Computed values

Crystal; Space group; Theory; Longitudinal speed of sound [km/s]; Transverse speed of sound [km/s]; Debye temperature [K]; measured
nickel tantalate; P42/mnm; optB88-vdW; 6.09; 3.21; 464; -
indium monoantimonide; -; BLYP; 3.26; 1.90; 183; longitudinal speed of sound = 3.7 km/s, transverse speed of sound = 1.91 km/s (293 K), Debye temperature = 200 K (calorimetric, limit at 0 K)
BaMn2Sb2; I4/mmm; rVV10; 3.31; 1.76; 193; Debye temperature = 202 K (tetragonal ThCr2Si2-type, calorimetric, heat capacity)
PbTaSe2; P-6m2; vdW-DF2; 3.06; 1.58; 166; Debye temperature = 144 K (single crystal, calorimetric, low-temperature heat capacity)